Calculated properties

| crystal | space group | system | method | remark | result | measured |
|---|---|---|---|---|---|---|
| VPt2Se6 | C2/m | (001)-plane biaxial strain: -4.5%, cell clamped out of plane | PBE+rVV10L | - | net spin moment 0.15 μB per atom | - |
| Mo2SSe2Te | P3m1 | P3m1 ordering, 4% unlike pairs | MACE-MPA-0+D3(BJ) (machine-learned potential) | - | ΔEf -0.63 eV per atom | - |
| vacancy-ordered double perovskite Cs2TiCl6 | - | at 1.5 gigapascals | PBE0 | - | computed band-gap energy 4.32 eV | Cs2TiCl6 (Fm-3m): optical gap = 2.54 eV (film, optical absorption onset) |
| CdZn2O3 | Imm2 | (001)-plane biaxial strain: +1.5%, cell clamped out of plane | PET-MAD-S 1.6 (machine-learned potential) | without LO-TO splitting | highest optical phonon frequency at Γ 519 1/cm | - |
| YAlSe3 | Pm-3m | at 2.5 GPa | DFT-PBEsol | without LO-TO splitting | highest optical phonon frequency at Γ 375 1/cm | - |
| Co2PtPdSi2 | P-4m2 | +4.5% uniaxial strain along [001], other dimensions held | WC | - | N(E) within ~0.2 eV of EF 0.566 states/eV per atom | - |
| ZrO2 | Pca21 | - | DFT-r2SCAN | - | a 5.288 angstrom; b lattice parameter 5.076 angstrom; c-axis length 5.100 angstrom; D_calc 5.979 g/cm³; mean nearest-neighbour (NN) spacing 2.071 angstrom; shortest Zr nearest-neighbour distance 2.041 angstrom | a = 5.26, b = 5.068, c = 5.077 Å (diffraction, on the paper's own axes); ZrO2 (phase not stated): density = 6.1 g/cm³ (structural zirconia ceramic) |
| Cs2PbSnI6 | P4/mmm | - | HSE06@PBE | - | computed band-gap energy 1.33 eV | CsPb0.5Sn0.5I3 (alloy, Pnma): band gap = 1.34 eV (film, optical absorption) |
| YScBN3 | Pm | - | TPSS | - | computed band-gap energy 1.00 eV | - |
| NbSi | Cmmm | - | DFT-PBE | without LO-TO splitting | highest optical phonon frequency at Γ 396 1/cm | - |
| beta-tridymite SiO2 | P63/mmc | +1.6% strain along the [0001] axis, no transverse cell relaxation | RPBE | - | computed Eg^dir 5.629 eV | unstrained SiO2 (P42/mnm): optical gap = 8.75 eV (single crystal, 290 K, optical absorption threshold) |
| AgFeSi2O6 | C2/c | - | PBE+U | - | net spin moment 0.00 μB per atom | - |
| K2Sn2Se5 | C2/c | +1% biaxial strain in the (010) plane | DFT-PBEsol | - | CBM effective mass 0.21 mₑ | - |
| ZnSnO2 | P4mm | - | PBE+D3(BJ) | doubtful: the cell is unstable against strain in DFT | single-crystal elastic constant C11 90.49 GPa; single-crystal elastic constant C12 83.88 GPa; single-crystal elastic constant C13 9.56 GPa; single-crystal elastic constant C33 20.32 GPa; single-crystal elastic constant C44 -5.16 GPa | - |
| K2AuSbCl6 | Fm-3m | using the K2AgSbCl6 cell parameters | HSEsol | - | computed band-gap energy 0.84 eV | - |
| Y3Sc2InN6 | Cm | -0.75% biaxial strain in the (010) plane | PET-OMat-S (machine-learned potential) | - | atomic volume 13.2 Å³ per atom | - |